Simulation summary

BaNiGaF7 (space group #15)
functional: r²SCAN
highest spin moment of any atom: 1.770 μB

La11MnNi3Ge6 (space group #8)
functional: GGA-PBE
a: 18.68 angstrom
b-axis lattice constant: 4.378 angstrom
cell parameter along the c axis: 14.19 angstrom
cell angle beta (conventional cell): 105.8 degrees

hexagonal close-packed nickel, in the ferromagnetic phase
functional: GGA-PBEsol
net magnetic moment μ: 0.6 μB/atom
measured: Ni (phase not stated): saturation moment per atom = 0.62 μB (total moment, spin plus orbital)

VReS2Te2 (space group #187), -1.5% biaxial strain parallel to (0001)
functional: rev-vdW-DF2
V/N: 20 Å3/atom

CaMgMn2Bi4 (space group Pmm2)
functional: GGA-PBEsol
highest spin moment of any atom: 3.527 μB

hafnium trisulphide (space group #11), under uniaxial strain of -1% in the [001] direction
functional: PBE+D3(BJ)
a: 5.049 angstrom
b-axis lattice constant: 3.577 angstrom
cell parameter along the c axis: 8.787 angstrom
ρ_calc: 5.790 g/cc
average nearest-neighbour interatomic distance: 2.332 angstrom
minimum distance from Hf to its nearest neighbors: 2.577 angstrom
measured: HfS3 (monoclinic ZrSe3-type, P21/m): a = 5.114, b = 3.608, c = 8.974 Å (powder XRD, on the paper's own axes); unstrained HfS3 (P21/m): density = 5.7 g/cm³

silicon(IV) oxide (space group #40), -2% biaxial strain parallel to (100)
functional: GLLB-SC
remark: doubtful
reciprocal of the direction-averaged inverse hole effective mass: 4.923 m_e

rutile-type chromium(IV) oxide
functional: WC
theoretical electronic band gap: 0.0 eV

YIn2AlN4 (space group #25)
functional: GGA-PBE
ΔH_f: -0.4 eV per atom

Pt2SSe3, sheet, on the lattice of Ge2SSe3
functional: GGA-PBE
remark: doubtful
ionization energy: 5.3 eV

In2GaAlP4 (space group R3m)
functional: LDA
remark: doubtful: it includes the strain energy of another functional's geometry
ΔH_f: -0.3 eV per atom

NbCo2 (space group #227)
functional: r²SCAN
ΔH_f: 0.0 eV per atom
measured: formation enthalpy = -13.7 kcal/mol (298 K)